Task: estimate the r2SCAN+rVV10 result for tetragonal Cu1 Fe1 Se2 (No. 115) (remark: not the ground state).
Answer: computed electronic band gap 0.00 eV

Task: estimate the HISS+SOC result for orthorhombic Cu1 Ru4 Ta3 (No. 47).
Answer: atomic volume 14.9 Å³/atom

Q: What does DFT-HSE06 give for antiperovskite Ca₃SnO (biaxially strained by +2.25% in the (110) plane)?
A: The density is 3.626 g/cm3, the average distance from each atom to its closest neighbor is 2.631 Å, the distance from tin to the closest atom in its first coordination shell is 3.388 Å, the maximum distance from Sn to its first-shell neighbors is 3.490 Å and the strain along the (110) plane normal is -0.748 %.

Task: estimate the DFT (LDA) result for cubic Ga1 La1 Y1 Zn1 (No. 216).
Answer: atomic volume 23.2 Å³/atom

Q: What does DFT-PBEsol give for tetragonal Cu1 Ga4 In1 Se8 (No. 111)?
A: The elastic stiffness coefficient c33 is 58.46 GPa, the elastic stiffness coefficient c44 is 27.60 GPa, the ν_VRH is 0.269, the longitudinal sound velocity vl (polycrystalline) is 3.689 km s⁻¹, the polycrystalline shear wave velocity is 2.073 km s⁻¹ and the Debye temperature ΘD from the average sound velocity is 238.4 K.

Q: What does DD-PBE0 give for rhombohedral As1 I6 In1 Na2 (No. 146)?
A: The computed minimum vertical band gap is 1.769 eV.

Q: What does vdW-DF2 give for tetragonal Ag2 Ru1 Sc3 (No. 123) (in the unit cell of Sc₃RuPt₂)?
A: The computed electronic band gap is 0.00 eV.

Q: What does DFT-PBEsol give for tetragonal Mo1 O8 Pb1 Sr1 W1 (No. 82)?
A: The electron band mass is 1.45 m_e.

Task: estimate the r2SCANh result for orthorhombic Cs2 Pd1 Se2 (No. 71) (in the unit cell of Cs₂PdS₂).
Answer: computed minimum vertical band gap 2.380 eV

Q: What does DFT-PBEsol give for cubic Ba2 Hf1 O6 Zr1 (No. 225) (biaxially strained by -1% in the (001) plane)?
A: The atomic volume is 14.2 Å³/atom.

Task: estimate the evGW0@r2SCAN result for NaAlH2 (Cmcm).
Answer: computed electronic band gap 1.95 eV

Q: What does rSCAN give for orthorhombic Al4 Cu2 Pt1 (No. 65) (remark: doubtful: it includes the strain energy of another functional's geometry)?
A: The ΔHf is -0.51 eV per atom.

Q: What does Stillinger-Weber (force field) give for rhombohedral Cd1 Se1 (No. 160) (under uniaxial strain of -2% in the [1-100] direction)?
A: The min. optical phonon freq. at Γ (imag. as negative) is 40.85 cm⁻¹.

Q: What does PET-OMAD-S (machine-learned potential) give for tetragonal In1 La2 N1 Y1 (No. 123)?
A: The ΔHf is -0.92 eV per atom.

Task: estimate the DFT-PBEsol result for MgSO4 (Cmcm) (at 7.5 GPa).
Answer: atomic volume 10.2 Å³/atom
Experimentally, MgSO4 (Cmcm) at ambient pressure has a volume of 11.03 Å³/atom (300 K, diffraction).

Task: estimate the DFT-PBEsol result for tetragonal In1 Ni1 Y2 (No. 123).
Answer: min. optical phonon freq. at Γ (imag. as negative) 95.85 cm⁻¹, phonon-limited basal-plane resistivity at 300 K 26.30 μΩ cm, total EPC strength λ 0.431 and electronic mean free path ℓ at 300 K 5.037 nm

Task: estimate the PET-OMAD-S (machine-learned potential) result for hexagonal Rh1 Sn1 Ti1 (No. 194).
Answer: min. optical phonon freq. at Γ (imag. as negative) 61.38 cm⁻¹

Task: estimate the DFT-HSE06 result for hexagonal Ca1 Ge1 Zn1 (No. 194).
Answer: ΔHf -0.56 eV per atom

Task: estimate the rMS-RPBEl result for NiAs-type TiAs (P63/mmc) (+3% shear strain between [11-20] and [1-100]).
Answer: density of states within about 0.2 eV of the Fermi energy 0.756 states/eV per atom, ⟨vF⟩ 3.162 10⁵ m/s, ΔE vs. the undeformed cell 2.579 meV/atom and shear stress 1.554 GPa

Task: estimate the r2SCAN+rVV10 result for moganite (SiO₂).
Answer: atomic volume 12.1 Å³/atom
As measured, it has a volume of 12.67 Å³/atom (298 K, diffraction).

Q: What does DFT-r2SCAN give for BNbO4 (F-43m)?
A: The min. optical phonon freq. at Γ (imag. as negative) is -30.42 cm⁻¹, the mean electronic dielectric constant ε∞ is 2.697, the long-wavelength index of refraction (isotropic average) is 1.642 and the ne − no is 0.000.

Q: What does DFT (LDA) give for Ti3TaNi2 (Fmm2) (on the lattice of Zr3TaNi2)?
A: The density of states within about 0.2 eV of the Fermi energy is 1.513 states/eV per atom.

Task: estimate the DFT-HSE06 result for cubic K1 Na2 P1 (No. 225).
Answer: ΔHf -0.31 eV per atom

Q: What does RS-DDH give for tetragonal scheelite BiVO₄ (No. 88) (under uniaxial strain of +2% in the [001] direction, other dimensions fixed)?
A: The computed electronic band gap is 3.46 eV.

Task: estimate the PET-MAD-S 1.6+D3(BJ) (machine-learned potential) result for monoclinic At1 Bi1 S1 (No. 11) (under uniaxial strain of +3% in the [100] direction).
Answer: atomic volume 35.8 Å³/atom

Task: estimate the DFT-HSE06 result for ZnIn4N4S (R3m) (+1% biaxial strain in the (0001) plane).
Answer: computed minimum vertical band gap 0.440 eV

Q: What does DFT-PBEsol give for trigonal Li1 Lu1 S2 (No. 164)?
A: The elastic stiffness coefficient c13 is 10.42 GPa, the elastic stiffness coefficient c33 is 100.6 GPa, the elastic stiffness coefficient c44 is 20.02 GPa, the ν_VRH is 0.233, the longitudinal sound velocity vl (polycrystalline) is 4.213 km s⁻¹ and the polycrystalline shear wave velocity is 2.486 km s⁻¹.

Task: estimate the PBEsol+D3(BJ) result for Al5As4Sb (Imm2).
Answer: hole effective mass mh* harmonically averaged over directions 0.337 m_e

Task: estimate the DFT (LDA) result for tetragonal Pt6 Sc1 Zn1 (No. 123).
Answer: density of states within about 0.2 eV of the Fermi energy 0.709 states/eV per atom

Q: What does HISS give for orthorhombic Cu1 Mo2 Ni1 (No. 25) (in the unit cell of Mo₂IrNi)?
A: The density of states within about 0.2 eV of the Fermi energy is 0.438 states/eV per atom and the ⟨vF⟩ is 4.925 10⁵ m/s.

Task: estimate the DFT (LDA) result for rhombohedral In2 S1 Se2 (No. 166).
Answer: bulk elastic modulus 43 GPa

Q: What does DFT-HSE06 give for Si7C (Pmm2) (-2.4% uniaxial strain along [100])?
A: The ΔE vs. the undeformed cell is 4.732 meV/atom and the σ (uniaxial, tension positive) is -3.739 GPa.